monoclinic Cd2MgHg2ZnS6 in No. 8; GAM; E_form: -0.45 eV atom⁻¹
orthorhombic CaPd2As3P in No. 44; hybrid DFT (HSE06) (remark: doubtful: the cell and its end members may not have kept one structure); excess enthalpy over a mechanical mixture of I4/mmm CaPd2P4 and I4/mmm CaPd2As4: 12.93 meV/atom
ZrSn2S3Se3 in P3m1, -1% biaxial strain in the (0001) plane; HSE06+D3(BJ); atomic volume: 22.8 Å³ per atom
rhombohedral PtPbF6 in No. 148; hybrid DFT (HSE06); E_form: -1.89 eV atom⁻¹
rhombohedral In5Ga2P5As2 in No. 160, +1.5% biaxial strain parallel to (0001), zero out-of-plane strain; r²SCAN+D3(BJ)-ATM; elastic strain energy: 5.687 meV/atom; average in-plane stress (tensile positive): 2.383 GPa
ReMoSSe3 in P3m1; rVV10; elastic stiffness c33: 59.13 GPa; elastic stiffness c44: 15.60 GPa; Poisson's ratio (Hill): 0.254
hexagonal silicon phosphide (SiP) in No. 186; RPA@r²SCAN; relative total energy (R-3m phase taken as zero): 287.4 meV/atom
TaTiN2 in P321; SG4; N(E) within ~0.4 eV of EF: 0.396 states/eV per atom
WPtAg in P4/nmm, -2.4% biaxial strain in the (001) plane; hybrid DFT (HSE06); atomic volume: 15.6 Å³ per atom
tetragonal Ti3Mo2Rh in No. 123; rSCAN; N(E) within ~0.2 eV of EF: 0.944 states/eV per atom
rhombohedral BaVF6 in No. 166; hybrid DFT (HSE06); magnetic moment per atom: 0.12 μB per atom
trigonal Mg3Zn3S5Se in No. 156; DFT (PBEsol); lowest zone-center optical phonon frequency (negative if imaginary): 32.50 1/cm; mean clamped-ion dielectric constant: 5.255; directionally averaged lattice thermal conductivity κL at 300 K: 10.34 W/m·K; κph(300 K) perpendicular to the c axis: 12.60 W/m·K; mean phonon thermal conductivity κph at 300 K, excluding phonon-isotope scattering: 10.73 W/m·K; polarization-averaged long-wavelength refractive index: 2.292
MgCd4Se5 in I-4m2; PET-OMAD-S (machine-learned potential); G_VRH: 14.01 GPa; VRH Young's modulus: 38.43 GPa; elastic stiffness c11: 73.18 GPa; elastic stiffness c12: 32.31 GPa; elastic stiffness c13: 44.39 GPa; elastic stiffness c33: 59.15 GPa
CsBrCl2 in R-3m; DFT-LDA; lowest zone-center optical phonon frequency (negative if imaginary): 70.42 1/cm
Ti4MoPd3 in P4/mmm; PET-MAD-S 1.6 (machine-learned potential); lowest zone-center optical phonon frequency (negative if imaginary): 66.72 1/cm
trigonal In2ZrCl6 in No. 164; r²SCAN+rVV10; ρ_calc: 3.636 g/cm3; mean nearest-neighbor separation: 2.639 angstrom; lattice constant a: 7.021 angstrom; lattice parameter c: 5.708 angstrom; average distance from the Cl site to its first coordination shell: 2.467 angstrom
monoclinic BaSrV2O7 in No. 5; vdW-DF-C09 (remark: doubtful: the cell and its end members may not have kept one structure); excess enthalpy over a mechanical mixture of C2/m Sr2V2O7 and C2/m Ba2V2O7: -2.182 meV/atom
GaAl2As3 in I-4m2, at 3 GPa; DFT (r2SCAN); dilatation ΔV/V: -3.612 %
rhombohedral Hf2NiSn3 in No. 166, same cell size and shape as Hf2NiAl3; PET-OMat-S (machine-learned potential) (remark: without LO-TO splitting); top zone-centre optical mode: 396 1/cm
monoclinic Ba4Pt in No. 10; hybrid DFT (HSE06); E_form: -0.48 eV atom⁻¹
monoclinic ordered Hf0.75Ti0.25Se2 in No. 12; DFT (r2SCAN); ρ_calc: 6.883 g/cm3; mean nearest-neighbor separation: 2.584 angstrom; lattice constant a: 11.90 angstrom; b lattice parameter: 7.518 angstrom; lattice parameter c: 6.555 angstrom; lattice angle β of the conventional cell: 90.23 degrees
hexagonal W4GaC2As in No. 187; optB88-vdW; atomic volume: 13.7 Å³ per atom
AgAlSe2 in P3m1, -1% biaxial strain in the (0001) plane; hybrid DFT (HSE06); calculated bandgap: 1.83 eV; vs measured: unstrained AgAlSe2 (I-42d): band gap 2.7 eV (powder, diffuse reflectance)
tetragonal Ta2MnFeRu4 in No. 139; DFT (PBEsol); atomic volume: 14.2 Å³ per atom